{"compound": "Co2 Ta1", "space_group": "#12", "method": "DFT-r2SCAN", "remark": "doubtful: it relaxed to a cell whose proportions differ from the given one's by over 8%", "V/N [Å3/atom]": 12.9, "lab value": "Co2 Ta1 (Fd-3m): volume 12.59 Å³/atom (diffraction)"}
{"compound": "Al1 Os1 Ru1 Zr1", "space_group": "#216", "method": "DFT-HSE06", "theoretical E_gap [eV]": 0.00}